Within r2SCAN+rVV10, tetragonal Al5Ni2 [I4/mmm, no. 139] (+2.4% uniaxial strain along [110]) is found to have a density of states within about 0.2 eV of the Fermi level of 0.301 states/eV per atom.

Co [Fm-3m] (-1.5% uniaxial strain along [110], other dimensions held) was studied in DFT (PBEsol), where its density of states within about 0.2 eV of the Fermi level equals 1.127 states/eV per atom, its mean Fermi velocity equals 3.768 10⁵ m/s, its spin polarisation near the Fermi level equals -73.23 %, its largest spin moment on one atom equals 1.603 μB, its energy relative to the unstrained cell equals 3.566 meV/atom and its uniaxial stress, positive in tension equals -7.226 GPa. In the lab, Co (cubic close-packed (fcc), nanocrystalline, Fm-3m) shows an ordered moment of 1.8 μB (film, 21.6 nm, for Co, 300 K, SQUID magnetometry).

Within WC, monoclinic HfTe4W [P2/m, no. 10] is found to have a density of states within about 0.2 eV of the Fermi level of 0.614 states/eV per atom.

Within r2SCAN+SOC, tetragonal Be2Ge2Pb [P4/nmm, no. 129] (remark: doubtful: the k-mesh, or the interpolation on it, may be too coarse) is found to have a density of states within about 0.2 eV of the Fermi level of 0.203 states/eV per atom.

trigonal SiTiW [P3m1, no. 156] was studied in DFT (PBEsol), where its density of states within about 0.2 eV of the Fermi level equals 0.597 states/eV per atom, its mean Fermi velocity equals 2.152 10⁵ m/s, its Drude plasma energy (mean over directions) equals 2.134 eV, its Drude plasma energy (in the basal plane) equals 2.009 eV, its Drude plasma energy (along c) equals 2.362 eV and its resistivity times mean free path, ρλ (mean over directions) equals 31.74 10⁻¹⁶ Ω m².

rhombohedral Bi3Sb2Te5 [R-3m, no. 166] was studied in DFT (PBE), where its density of states within about 0.2 eV of the Fermi level equals 0.561 states/eV per atom.

Within DFT (PBEsol), BiSb [P63mc] is found to have a density of states within about 0.2 eV of the Fermi level of 0.347 states/eV per atom and a mean Fermi velocity of 3.097 10⁵ m/s.

tetragonal FePdRh2 [P4mm, no. 99] (on the lattice of FeCo2Pd) was studied in WC, where its density of states within about 0.2 eV of the Fermi level equals 1.262 states/eV per atom, its mean Fermi velocity equals 3.155 10⁵ m/s, its spin polarisation near the Fermi level equals -3.44 % and its largest spin moment on one atom equals 2.393 μB.

Within DFT (PBEsol), hexagonal Si2TaTi [P-6m2, no. 187] (+2.4% uniaxial strain along [001], other dimensions held) is found to have a density of states within about 0.2 eV of the Fermi level of 0.469 states/eV per atom and a mean Fermi velocity of 6.020 10⁵ m/s.

Within r2SCAN+rVV10, cubic BiLiPdRh [F-43m, no. 216] is found to have a density of states within about 0.2 eV of the Fermi level of 0.673 states/eV per atom and a mean Fermi velocity of 4.619 10⁵ m/s.

Sr2CrReO6 [Fm-3m] was studied in DFT (PBEsol) (remark: doubtful), where its density of states within about 0.2 eV of the Fermi level equals 0.233 states/eV per atom, its spin polarisation near the Fermi level equals -98.80 % and its largest spin moment on one atom equals 2.196 μB.

Within r2SCAN+D3(BJ), hexagonal ReS2TaTe2 [P-6m2, no. 187] is found to have a density of states within about 0.2 eV of the Fermi level of 1.008 states/eV per atom.

Within DFT (PBEsol), tetragonal CaCdGa2Pd [P4/nmm, no. 129] (remark: doubtful) is found to have a density of states within about 0.2 eV of the Fermi level of 0.427 states/eV per atom.

Zr6AgGa2 [P-62m] was studied in r2SCAN+rVV10, where its density of states within about 0.2 eV of the Fermi level equals 0.927 states/eV per atom.

Within DFT (PBEsol), cubic perovskite BiFeO3 is found to have a density of states within about 0.2 eV of the Fermi level of 0.522 states/eV per atom, a spin polarisation near the Fermi level of -62.43 % and a largest spin moment on one atom of 2.240 μB. When BiFeO3 (rhombohedrally distorted perovskite, R3c) is measured, the ordered moment is 4.11 μB (single crystal, for Fe).

rhombohedral CSiTaW [R3m, no. 160] (+1% biaxial strain in the (0001) plane) was studied in DFT (LDA), where its density of states within about 0.2 eV of the Fermi level equals 0.735 states/eV per atom and its mean Fermi velocity equals 4.083 10⁵ m/s.

A sheet of MoSnS4 (on the lattice of ZrSnS4) was studied in DFT (LDA) (remark: doubtful), where its density of states within about 0.2 eV of the Fermi level equals 0.391 states/eV per atom.

Within rev-vdW-DF2, hexagonal S2V [P63mc, no. 186] (on the lattice of SnS2) is found to have a density of states within about 0.2 eV of the Fermi level of 1.223 states/eV per atom, a spin polarisation near the Fermi level of 89.73 % and a largest spin moment on one atom of 1.267 μB.

Within DFT (PBE), LiGaSTe [Pm] (remark: doubtful: the cell's symmetry or starting geometry may have kept it from a lower structure) is found to have a density of states within about 0.2 eV of the Fermi level of 0.154 states/eV per atom.

Within DFT (PBEsol), rhombohedral C3Hf2NTi2 [R3m, no. 160] is found to have a density of states within about 0.2 eV of the Fermi level of 0.180 states/eV per atom.

Within TPSS, fluorite-type H2La [Fm-3m, no. 225] (started as fluorite) is found to have a density of states within about 0.2 eV of the Fermi level of 0.296 states/eV per atom and a mean Fermi velocity of 5.417 10⁵ m/s.

TaMo [Pm-3m] (+0.5% biaxial strain in the (111) plane) was studied in DFT (PBE), where its density of states within about 0.2 eV of the Fermi level equals 0.636 states/eV per atom, its mean Fermi velocity equals 7.443 10⁵ m/s, its energy relative to the unstrained cell equals 0.651 meV/atom and its mean in-plane stress, positive in tension equals 1.373 GPa.

trigonal CoNiSi6Ti [P3m1, no. 156] was studied in DFT (r2SCAN) (remark: doubtful: the average over energy may be far from the value at the Fermi level itself, and can even change the other way), where its density of states within about 0.2 eV of the Fermi level equals 0.225 states/eV per atom.

Within AM05, tetragonal AsBi4 [I4/mmm, no. 139] is found to have a density of states within about 0.2 eV of the Fermi level of 0.631 states/eV per atom.